{"compound": "HfZrN2Cl2", "space_group": "R3m", "method": "HSE06", "computed band gap [eV]": 3.0}
{"compound": "Zn2AlVN4", "space_group": "#82", "method": "r²SCAN", "computed band gap [eV]": 2.2}
{"compound": "Ca2MnN2", "space_group": "C2/m", "method": "r²SCAN", "computed band gap [eV]": 0.5}
{"compound": "LiSi2N3", "space_group": "#36", "method": "HSE06", "computed band gap [eV]": 6.5, "observed": "optical gap = 6.4 eV (the energy of exciton creation, at an unstated temperature, by diffuse reflectance)"}
{"compound": "Ti3W", "space_group": "#11", "method": "r²SCAN", "computed band gap [eV]": 0.0}
{"compound": "GeWO5", "space_group": "#85", "method": "r²SCAN+U+rVV10", "computed band gap [eV]": 3.7}
{"compound": "CsLiHfTe3", "space_group": "Cmcm", "method": "HSE06", "computed band gap [eV]": 0.9}
{"compound": "In16OsMo7O48", "space_group": "#65", "method": "r²SCANh", "computed band gap [eV]": 1.2}
{"compound": "Ag4CdGe2S7", "space_group": "#9", "method": "r²SCAN", "computed band gap [eV]": 1.1}
{"compound": "Ba4Sb2Te", "space_group": "#62", "method": "HSE06", "computed band gap [eV]": 1.5}
{"compound": "Ac2Ni2Ga", "space_group": "Immm", "method": "r²SCAN", "computed band gap [eV]": 0.0}
{"compound": "AlN", "space_group": "R-3", "method": "HSE06", "computed band gap [eV]": 4.7, "observed": "AlN (wurtzite, P63mc): band gap = 6.2 eV (298 K)"}
{"compound": "Ca3SnBr8", "space_group": "#166", "method": "r²SCAN+rVV10", "computed band gap [eV]": 2.6}
{"compound": "BaSrLaAlSe5", "space_group": "#69", "method": "r²SCANh", "computed band gap [eV]": 2.2}
{"compound": "In3W4Se11", "space_group": "#143", "method": "HSE06", "computed band gap [eV]": 0.7}
{"compound": "Ba7Ag2Bi", "space_group": "#36", "method": "r²SCAN+rVV10", "computed band gap [eV]": 0.0}